Calculated properties

monoclinic sodium lanthanum indium telluride Na₂LaInTe₄ (No. 10) was studied in MACE-MPA-0 (machine-learned potential) (remark: without LO-TO splitting), where its highest-frequency Γ mode without LO–TO splitting equals 137 cm^-1.

Cd2Mg3S2Te3 (R3m) (+2% biaxial strain in the (0001) plane, other dimensions held) was studied in HSE06 hybrid DFT (remark: without LO-TO splitting), where its highest-frequency Γ mode without LO–TO splitting equals 304 cm^-1.

hexagonal tantalum nitride Ta₂N (No. 194) was studied in DFT (PBEsol) (remark: without LO-TO splitting), where its highest-frequency Γ mode without LO–TO splitting equals 594 cm^-1.

orthorhombic Ni-Au-Ga compound Ni₂AuGa (No. 65) was studied in DFT (PBEsol) (remark: without LO-TO splitting), where its highest-frequency Γ mode without LO–TO splitting equals 265 cm^-1.

YCdGa (P63mc) (at 4 GPa) was studied in HSE06 hybrid DFT (remark: without LO-TO splitting), where its highest-frequency Γ mode without LO–TO splitting equals 207 cm^-1.

Ag2TeI4 (I4/m) (-1.6% biaxial strain in the (100) plane) was studied in r2SCAN meta-GGA (remark: without LO-TO splitting), where its highest-frequency Γ mode without LO–TO splitting equals 136 cm^-1.

Within PET-OMat-S (machine-learned potential), tetragonal praseodymium rhodium silicide PrRhSi (No. 129) (remark: without LO-TO splitting) is found to have a highest-frequency Γ mode without LO–TO splitting of 321 cm^-1.

Within r2SCAN meta-GGA, MgSc2SiN4 (I-42m) (on the lattice of MgGa2SiN4) (remark: without LO-TO splitting) is found to have a highest-frequency Γ mode without LO–TO splitting of 886 cm^-1.

wolframite-type VInO₄ (biaxially strained by +0.75% in the (100) plane) was studied in DFT (PBEsol) (remark: without LO-TO splitting), where its highest-frequency Γ mode without LO–TO splitting equals 801 cm^-1. In the lab, unstrained VInO4 (Cmcm) shows a highest zone-centre phonon of 918 cm⁻¹ (Raman).

Within PET-OMAD-S (machine-learned potential), hexagonal La-Pt-Al compound LaPt₃Al₂ (No. 191) ([0001]–[112̄0] shear strain: +4.5%) (remark: without LO-TO splitting) is found to have a highest-frequency Γ mode without LO–TO splitting of 376 cm^-1.

PdAuIn (Imma) was studied in PET-OMat-S (machine-learned potential) (remark: without LO-TO splitting), where its highest-frequency Γ mode without LO–TO splitting equals 203 cm^-1.

tetragonal rubidium lithium iridium chloride Rb₂LiIrCl₆ (No. 87) was studied in DFT (PBEsol) (remark: without LO-TO splitting), where its highest-frequency Γ mode without LO–TO splitting equals 339 cm^-1.

hexagonal HgSnSeTe (No. 187) was studied in rVV10 (remark: without LO-TO splitting), where its highest-frequency Γ mode without LO–TO splitting equals 139 cm^-1.

Within DFT (PBEsol), cubic calcium iron hydride Ca₂FeH₆ (No. 225) (remark: without LO-TO splitting) is found to have a highest-frequency Γ mode without LO–TO splitting of 1735 cm^-1.

Within SevenNet-0 (machine-learned potential), SrPd2SiSb (I4mm) (remark: without LO-TO splitting) is found to have a highest-frequency Γ mode without LO–TO splitting of 256 cm^-1.

Within DFT (PBEsol), monoclinic Ga₃AlP₂Sb₂ (No. 5) (-3% (100) biaxial strain, out-of-plane dimension fixed) (remark: without LO-TO splitting) is found to have a highest-frequency Γ mode without LO–TO splitting of 459 cm^-1.

trigonal Zr₂S₂SeTe (No. 156) was studied in rVV10 (remark: without LO-TO splitting), where its highest-frequency Γ mode without LO–TO splitting equals 304 cm^-1.

Within DFT (PBEsol), rhombohedral vanadium lead oxide VPbO₂ (No. 166) (uniaxially strained by -1% along [112̄0]) (remark: without LO-TO splitting) is found to have a highest-frequency Γ mode without LO–TO splitting of 479 cm^-1.

C (R-3m) (+1.2% uniaxial strain along [0001]) was studied in GFN1-xTB (tight binding) (remark: doubtful: the k-mesh, or the interpolation on it, may be too coarse; without LO-TO splitting), where its highest-frequency Γ mode without LO–TO splitting equals 1515 cm^-1. Experimentally, unstrained C (diamond, Fd-3m) has a highest zone-centre phonon of 1332 cm⁻¹ (single crystal, Raman).

Al4NPAs2 (P-42m) (+2% biaxial strain in the (001) plane) was studied in DFT (PBEsol) (remark: without LO-TO splitting), where its highest-frequency Γ mode without LO–TO splitting equals 484 cm^-1.

CaSnTeO6 (P312) was studied in r2SCAN meta-GGA (remark: without LO-TO splitting), where its highest-frequency Γ mode without LO–TO splitting equals 687 cm^-1.

Within PET-OMat-S (machine-learned potential), Sc6AlGaN2 (Fm-3m) (remark: without LO-TO splitting) is found to have a highest-frequency Γ mode without LO–TO splitting of 507 cm^-1.

Within CHGNet 0.3.0 (machine-learned potential), trigonal lithium ruthenium fluoride LiRuF₆ (No. 149) (biaxially strained by +2% in the (112̄0) plane) (remark: without LO-TO splitting) is found to have a highest-frequency Γ mode without LO–TO splitting of 591 cm^-1.

Within SG4, tetragonal Ag₂MgSiTe₄ (No. 121) (-3% (100) biaxial strain, out-of-plane dimension fixed) (remark: without LO-TO splitting) is found to have a highest-frequency Γ mode without LO–TO splitting of 370 cm^-1.